Q: What does r2SCANh give for perovskite potassium zinc fluoride (No. 221) (remark: of the electrons alone, at long wavelengths)?
A: The refractive index is 1.49 and the optical birefringence is 0.000.
Experimentally, KZnF3 (Pm-3m) has a refractive index of 1.53 (at 589 nm).

Q: What does BLYP give for honeycomb lithium iridate?
A: The volume per atom is 10 Å3/atom.

Task: estimate the BEEF-vdW result for 9R-BaRuO3 (R-3m).
Answer: formation energy per atom -1.8 eV/atom

Q: What does revTPSS give for α-manganese sulfide (No. 225)?
A: The lattice constant a is 5.122 angstrom.
Experiment gives it a = 5.221 Å (rock salt, 299 K).

Task: estimate the optB88-vdW result for A15 Nb3Al (Pm-3n).
Answer: lattice constant a 5.189 angstrom
Experiment gives Nb3Al (Pm-3n) a = 5.187 Å (A15, pressed powder fired in helium).

Q: What does r2SCAN+D4 give for matlockite-type lead fluorobromide?
A: The bulk elastic modulus is 45 GPa.

Task: estimate the rVV10 result for B20 cobalt monosilicide.
Answer: rigidity modulus μ of the isotropic aggregate 113 GPa, isotropic Young's modulus 288 GPa, orientation-averaged Poisson's ratio 0.276, elastic tensor component C11 359 GPa, elastic tensor component C12 141 GPa and elastic tensor component C13 141 GPa
In the lab, it shows a C11 of 345.3 GPa (single crystal, 300 K) and a C12 of 131.3 GPa (single crystal, 300 K).

Task: estimate the optB88-vdW result for Bi2I4O13 (P212121).
Answer: lattice constant a 5.701 angstrom, unit-cell edge length b 12.406 angstrom and length of lattice vector c 16.978 angstrom
In the lab, Bi2I4O13 (P212121) shows a = 5.683, b = 12.394, c = 16.849 Å (163 K, diffraction, on the paper's own axes).